DFT results

We ran DFT-r2SCAN on the (11-22) surface of Ti5Si3O (P63/mcm) and found that its surface energy is 2.02 J/m2.
We ran DFT-r2SCAN on CuGeAsTe (Pmn2_1) and found that its volume is 24.3 Å³/atom.
We ran r2SCAN+rVV10 on MgRu3Os3Al2Si7 (P-1) and found that its volume is 14.0 Å³/atom.
When ZrAlF7 (P2_1/c) is calculated with DFT-r2SCAN, the bulk modulus is 103 GPa.
We ran r2SCAN+rVV10 on Cd5SeS4 (R3m) and found that its bulk modulus is 61 GPa.
When AgAuScInO4 (P21/m) is calculated with the study of doping limits (r2SCAN, against HSE06's band edges), the p-type doping limit above the valence-band top is -0.55 eV.
When LiB3N (P-3m1) is calculated with DFT-r2SCAN, the bulk modulus is 135 GPa.
When HfSrAsN (P4/nmm) is calculated with DFT-HSE06, the calculated band gap is 0.54 eV.
When MgSi2O5 (C2/c) is calculated with DFT-r2SCAN, the density is 2.98 g/cm³ and the cohesive energy is 6.11 eV/atom.
When Hf4AsN4Te (P-6m2) is calculated with DFT-r2SCAN, the lowest plasma frequency of any direction is 0.08 eV, the highest plasma frequency of any direction is 3.34 eV, the plasma frequency along a is 3.34 eV, the plasma frequency along b is 3.34 eV, the plasma frequency along c is 0.08 eV and the root-mean-square Fermi velocity is 5.35 10⁵ m/s.
When AuMo2N (P-3m1) is calculated with DFT-r2SCAN, the energy of formation is -0.20 eV/atom.
We ran DFT-HSE06 on AlLaCaGeO6 (R3) and found that its calculated band gap is 5.71 eV.
When MnLuN (P4/nmm) is calculated with DFT-r2SCAN, the density is 9.60 g/cm³, the energy above competing phases is 56 meV/atom, the cohesive energy is 5.41 eV/atom and the states at Fermi level is 0.27 per eV per atom.
We ran DFT-r2SCAN on Sn2Ga4Cu3Ni8Ge2 (Pm) and found that its calculated band gap is 0.00 eV.
When the (210) surface of Ba3HfO5 (P4/mmm) is calculated with DFT-r2SCAN, the surface energy is 0.94 J/m2.
We ran DFT-r2SCAN on Al8Os8Ru8Ti6CsAs2 (P4/mmm) and found that its volume is 15.7 Å³/atom.
We ran DFT-r2SCAN on Al2RhFe2 (I4/mmm) and found that its volume is 12.7 Å³/atom.
When the (001) WTa2C3 surface (Immm) is calculated with DFT-r2SCAN, the surface energy is 1.45 J/m2.
When VSi2 (Cmcm) is calculated with DFT-r2SCAN, the volume is 12.8 Å³/atom. As measured, VSi2 (P6422) has a volume of 12.82 Å³/atom (diffraction).
We ran DFT-r2SCAN on ScB3C3 (R-3c) and found that its shear modulus is 112 GPa and its Young's modulus is 277 GPa.
We ran r2SCAN+rVV10 on BiW5Ti2Cs (P4/nmm) and found that its net moment is 0.00 μB/atom.
When In3AsSe3 (R3m) is calculated with r2SCAN+rVV10, the net moment is 0.00 μB/atom.
We ran DFT-r2SCAN on the (20-21) Ru3Ni2La surface (P6/mmm) and found that its surface energy is 1.99 J/m2.
We ran DFT-r2SCAN on MoTe2O7 (P2_1/c) and found that its shear modulus is 23 GPa and its Young's modulus is 55 GPa.